Calculated properties

Within HSE06 hybrid DFT, calcium magnesium nitride (P-3m1) (uniaxial strain ∥ [0001]: -1.5%) is found to have a computed Eg (direct) of 3.334 eV. Measurements on unstrained CaMg2N2 (P-3m1) find a band gap of 3.25 eV (powder, optical reflectance).
delafossite ScCuO₂ (R-3m) was studied in DFT-LDA, where its computed Eg (direct) equals 2.179 eV. In the lab, ScCuO2 (R-3m) shows an optical gap of 3.88 eV (3-layer polytype, powder, UV-vis absorption spectra).
Rb₂Au₂HfS₄ (C222) was studied in DFT (PBEsol), where its computed Eg (direct) equals 1.203 eV.
Within DFT-LDA, Zn₃In₂O₆ (R3m) ((0001) biaxial strain, ε = +3%) is found to have a computed Eg (direct) of 0.504 eV. As measured, unstrained Zn3In2O6 (lamellar, wurtzite-type ZnO slabs interspersed with InO3 lamella, R-3m) has a band gap of 2.6 eV.
Cd2HgZnSe4 (P3m1) (on the lattice of Cd2HgZnS4) was studied in HSE06 hybrid DFT, where its computed Eg (direct) equals 1.387 eV.
MgH2CdO2Cl2 (P3m1) was studied in DFT (PBEsol), where its computed Eg (direct) equals 3.046 eV.
NaBe4As3 (R-3m) was studied in mBEEF, where its computed Eg (direct) equals 2.096 eV.
lithium niobate-type magnesium titanate (uniaxial strain ∥ [11-20]: +1%) was studied in HSE06 hybrid DFT, where its computed Eg (direct) equals 5.299 eV. As measured, unstrained MgTiO3 (R-3) has a band gap of 3.7 eV (298 K).
MgGa₂SiN₄ (Pmm2) was studied in HISS, where its computed Eg (direct) equals 3.900 eV.
KMg4Bi3 (P4/mmm) was studied in AM05, where its computed Eg (direct) equals 0.407 eV.
Within evGW0@r²SCAN, InAlP₂ (R3m) ((11-20) biaxial strain, ε = +1%) is found to have a computed Eg (direct) of 2.222 eV. When In0.5Al0.5P (zincblende random alloy, F-43m) is measured, the smallest direct gap is 2.6 eV (film, low-temperature optical absorption).
Li2AlIrO4 (P2/m) was studied in DSH, where its computed Eg (direct) equals 5.221 eV.
Cd₂I₃Cl₃ (C2) (+3% biaxial strain in (001), no Poisson relaxation) was studied in sX-LDA, where its computed Eg (direct) equals 3.165 eV.
rocksalt barium telluride ((001) biaxial strain, ε = +1.5%) was studied in RS-DDH, where its computed Eg (direct) equals 3.004 eV.
Within DD-RSH-CAM+SOC, MgLa₂TiO₆ (P2₁/c) is found to have a computed Eg (direct) of 6.434 eV.
GaPSSe3 (P1) (+1.5% biaxial strain in the (001) plane) was studied in vdW-DF3-opt1, where its computed Eg (direct) equals 1.764 eV.
Within HSE06 hybrid DFT, AgHg₂GaTe₄ (I-42m) is found to have a computed Eg (direct) of 0.550 eV and a harmonic average of the effective mass of holes over crystal directions of 0.151 m0.
Within DD-r²SCANH, GeSi₅N₈ (F-43m) (at 2 GPa) is found to have a computed Eg (direct) of 5.538 eV.
InGa₇Se₆S₂ (P3m1) (uniaxial strain ∥ [11-20]: -2%) was studied in HSE06+D3(BJ), where its computed Eg (direct) equals 1.953 eV, its E(ε) − E(0) equals 2.943 meV/atom and its longitudinal stress in uniaxial tension (+) or compression (−) equals -2.042 GPa.
Within rVV10, TaOCl₂Br (C2/m) is found to have a computed Eg (direct) of 2.651 eV.
SrMg2PAs (P3m1) (on the lattice of CaMg2PAs) was studied in HSE06 hybrid DFT, where its computed Eg (direct) equals 2.926 eV.
Li₄Ta₃NbO₁₂ (Im-3m) was studied in DFT (PBEsol), where its computed Eg (direct) equals 2.161 eV.
MgHgZn₂Se₄ (P3m1) was studied in SCAN, where its computed Eg (direct) equals 0.688 eV.
Zn₄S₃Se (Amm2) was studied in r2SCAN meta-GGA, where its computed Eg (direct) equals 2.297 eV.